DFT results

## alpha-manganous sulfate
PBE results
cell parameter a: 5.325 Å
b: 8.177 Å
c lattice constant: 6.924 Å
experiment: a = 5.267, b = 8.046, c = 6.848 Å (diffraction, on the paper's own axes)

## HfTiO4 (space group C2)
PBEsol results
minimum distance between any two atoms: 1.892 Å

## Ti2SSe3, sheet
PBEsol results
remark: doubtful
workfunction: 5.4 eV

## brizziite (sodium metaantimonate), (10-11)-oriented surface, 9.0 Å thick film
PBE0@PBE results
CBM depth below vacuum: 3.8 eV

## rock-salt SnTe (space group Fm-3m), Al substituting for Sn, 1 in 16
r2SCAN results
remark: doubtful
substitution energy E_sub: 0.2 eV

## Fe2Co2PtNi (space group P4mm), neutral Ni vacancy, 24-atom cell, from the pure elements
PBE results
defect formation energy: 1.0 eV

## ThCu2 (space group P6/mmm)
MACE-MPA-0 (machine-learned potential) results
G_VRH: 31.59 GPa
VRH Young's modulus: 85.84 GPa
c11: 149.6 GPa
c12: 84.72 GPa
c13: 78.57 GPa
c33: 131.7 GPa

## ZrCuSiP (space group P4/nmm), neutral point defect V_{Zr}, 32-atom simulation cell, with respect to the elemental phases
r2SCAN results
remark: doubtful: it includes the strain energy of another functional's geometry
defect formation energy: 4.8 eV